Calculated properties

With DFT (PBEsol), we obtain for Cd₃MgSn₂O₈ (Pm) (remark: doubtful) a hole effective mass (harmonic mean over directions) of 2.845 m_0.
With DFT (PBEsol), we obtain for wolframite nickel tungstate (uniaxially strained by +2% along [100]) (remark: not the ground state; without LO-TO splitting) a highest Γ-point phonon frequency of 822 cm-1. Experimentally, unstrained NiWO4 (monoclinic wolframite, P2/c) has a highest zone-centre phonon of 892 cm⁻¹ (single crystal, 300 K, polarized Raman scattering).
With GW (G0W0@PBE), we obtain for ScB₃N₄ (P-43m) (lattice fixed to that of AlB₃N₄) a calculated smallest direct gap of 4.761 eV.
With MACE-MPA-0 (machine-learned potential), we obtain for MnCoFe₆ (Pmm2) a formation enthalpy of 0.10 eV/atom.
With HSE06@PBE, we obtain for ordered Sn₀.₁₂₅Si₀.₈₇₅C (Pm) (sheared by +6.75% between the [010] and [001] axes) a calculated band gap of 2.24 eV.
With DFT (PBE), we obtain for CuGaAsCl (I2₁2₁2₁) (under biaxial strain of -1.6% in the (100) plane) a calculated smallest direct gap of 0.409 eV.
Calculations on spinel CdY₂Se₄ (sheared by +0.75% between the [110] and [001] axes) with DFT (r2SCAN) yield a calculated smallest direct gap of 1.065 eV.
Calculations on an isolated sheet of aluminum monoselenide with DFT (r2SCAN) yield an electron effective mass m* of 0.50 m_0.